{"compound": "KYS2", "space_group": "P-3m1", "method": "PBEsol", "formation energy from the elements [eV/atom]": -1.91}
{"compound": "PdPt3", "space_group": "I4/mmm", "method": "r²SCAN", "frequency of the lowest Γ-point optical mode (negative values denote imaginary frequencies) [cm⁻¹]": 104.1, "basal-plane resistivity due to electron-phonon scattering at room temperature [μΩ-cm]": 12.99, "phonon contribution to the c-axis resistivity at room temperature [μΩ-cm]": 17.86, "electron-phonon coupling constant λ": 0.564, "mean free path of electrons at room temperature [nm]": 4.760}
{"compound": "Cs4AuCl3", "space_group": "Pm-3m", "method": "LDA", "calculated bandgap [eV]": 2.63}
{"compound": "IrSF", "space_group": "P3m1", "system": "at 4 GPa", "method": "SevenNet-l3i5+D3(BJ) (machine-learned potential)", "cell volume per atom [Å3/atom]": 15.2}
{"compound": "CaVSb2", "space_group": "R3m", "method": "r2SCAN+SOC", "calculated bandgap [eV]": 0.00}
{"compound": "Pt3AuAl8", "space_group": "Pm-3m", "method": "LAK", "near-Fermi-level density of states (DOS, window half-width ≈ 0.4 eV) [states/eV per atom]": 0.351}
{"compound": "MgZn4S3Se2", "space_group": "R3m", "method": "Hartree-Fock", "calculated direct gap Eg,dir [eV]": 9.311}
{"compound": "Y2Zn4Al3Ga", "space_group": "C222", "method": "r²SCAN", "mean Al–neighbor distance (4 nearest neighbors) [angstrom]": 2.554}
{"compound": "Ti2O", "space_group": "Pnnm", "method": "HSE12s", "calculated bandgap [eV]": 0.00}
{"compound": "NaF", "space_group": "P63/mmc", "method": "PBEsol", "calculated direct gap Eg,dir [eV]": 5.552, "experiment": "NaF (Fm-3m): band gap = 11.0 eV"}
{"compound": "Cs2LiIrBr6", "space_group": "P-3m1", "method": "r²SCAN", "calculated bandgap [eV]": 2.04}
{"compound": "NiRhAl2", "space_group": "Fm-3m", "method": "HSE06", "cell volume per atom [Å3/atom]": 12.6}
{"compound": "CsKPtH2", "space_group": "R3m", "system": "on the lattice of CsRbPtH2", "method": "HSE06", "mean nearest-neighbour distance [angstrom]": 2.194, "K-site bond length averaged over the 7 nearest neighbours [angstrom]": 3.243}
{"compound": "W2Al", "space_group": "I4/mmm", "method": "HSEsol+SOC", "near-Fermi-level density of states (DOS, window half-width ≈ 0.2 eV) [states/eV per atom]": 0.570, "average electron speed at the Fermi level [10⁵ m/s]": 4.827}
{"compound": "Cs2GeS3", "space_group": "C2/m", "method": "HISS", "calculated bandgap [eV]": 4.01}
{"compound": "LuCoPO", "space_group": "P4/nmm", "system": "+1.5% biaxial strain in the (001) plane", "method": "rMS-RPBEl", "near-Fermi-level density of states (DOS, window half-width ≈ 0.2 eV) [states/eV per atom]": 0.214, "electron spin polarization in an energy window around EF [%]": 32.58, "largest atomic spin magnetic moment [μ_B]": 0.544}
{"compound": "Na2AgAuF4", "space_group": "Pm", "method": "optB86b-vdW", "remark": "doubtful: it includes the strain energy of another functional's geometry", "formation energy from the elements [eV/atom]": -1.78}
{"compound": "BaPb2S3", "space_group": "P-3m1", "method": "LDA", "cell volume per atom [Å3/atom]": 26.9}
{"compound": "Zn2GeO4", "space_group": "I-42m", "method": "GAM", "remark": "doubtful: it includes the strain energy of another functional's geometry", "formation energy from the elements [eV/atom]": -1.41}
{"compound": "MgPb2Se3", "space_group": "P-3m1", "system": "+1.2% biaxial strain in the (0001) plane", "method": "PBEsol", "a-axis length [angstrom]": 4.207, "c lattice constant [angstrom]": 10.19, "mass density [g/cm³]": 7.184, "mean nearest-neighbour distance [angstrom]": 2.920, "shortest Mg nearest-neighbour distance [angstrom]": 2.813, "longest Mg bond length in the first coordination shell [angstrom]": 2.813}
{"compound": "MnRuPtAl", "space_group": "F-43m", "method": "r²SCAN", "near-Fermi-level density of states (DOS, window half-width ≈ 0.2 eV) [states/eV per atom]": 0.546, "average electron speed at the Fermi level [10⁵ m/s]": 2.831, "electron spin polarization in an energy window around EF [%]": 81.80, "arithmetic mean of the Voigt and Reuss shear moduli [GPa]": 105.0, "Hill Young's modulus EH [GPa]": 269.2, "C11 [GPa]": 304.8}
{"compound": "4H-GaSe", "method": "HSE06+D3(BJ)", "calculated bandgap [eV]": 1.87, "experiment": "GaSe (P63mc): band gap = 3.5 eV (film, 1 layer, 77 K, scanning tunnelling spectroscopy)"}
{"compound": "ZnMoO4", "space_group": "P2/c", "system": "+3% uniaxial strain along [001]", "method": "LDA", "frequency of the lowest Γ-point optical mode (negative values denote imaginary frequencies) [cm⁻¹]": 100.5}
{"compound": "LiAlS2", "space_group": "P-4m2", "method": "r²SCAN", "remark": "doubtful", "electron band mass [m₀]": 0.48}
{"compound": "LaTi2Si4", "space_group": "I4/mmm", "method": "PBEsol", "frequency of the lowest Γ-point optical mode (negative values denote imaginary frequencies) [cm⁻¹]": 94.54, "basal-plane resistivity due to electron-phonon scattering at room temperature [μΩ-cm]": 44.65, "phonon contribution to the c-axis resistivity at room temperature [μΩ-cm]": 44.95, "electron-phonon coupling constant λ": 0.495, "mean free path of electrons at room temperature [nm]": 5.183}
{"compound": "LiCuSc2Se4", "space_group": "I-42m", "method": "rev-vdW-DF2", "cell volume per atom [Å3/atom]": 25.3}
{"compound": "scheelite ZrGeO4", "system": "+4.5% biaxial strain in the (001) plane", "method": "r²SCAN", "a-axis length [angstrom]": 5.092, "c lattice constant [angstrom]": 10.21, "mass density [g/cm³]": 5.718, "mean nearest-neighbour distance [angstrom]": 1.874, "shortest Ge nearest-neighbour distance [angstrom]": 1.801, "longest Ge bond length in the first coordination shell [angstrom]": 1.801, "experiment": "unstrained ZrGeO4 (scheelite type, I41/a): a = 4.87, c = 10.57 Å"}
{"compound": "RuIr3", "space_group": "I4/mmm", "method": "PBEsol", "cell volume per atom [Å3/atom]": 13.9}
{"compound": "ZrPdGa", "space_group": "Cm", "method": "SG4", "calculated bandgap [eV]": 0.00}
{"compound": "GaB2AlN3As", "space_group": "Pm", "method": "vdW-DF-cx", "remark": "doubtful: it includes the strain energy of another functional's geometry", "formation energy from the elements [eV/atom]": -0.47}
{"compound": "Rh2NiAl3", "space_group": "P4/mmm", "method": "PBEsol", "basal-plane resistivity due to electron-phonon scattering at room temperature [μΩ-cm]": 9.499, "phonon contribution to the c-axis resistivity at room temperature [μΩ-cm]": 11.76, "electron-phonon coupling constant λ": 0.305, "mean free path of electrons at room temperature [nm]": 22.42}
{"compound": "Zr2S", "space_group": "P6_3/mmc", "system": "+0.75% uniaxial strain along [0001]", "method": "HSEsol", "remark": "without LO-TO splitting", "top zone-centre optical mode [cm⁻¹]": 336}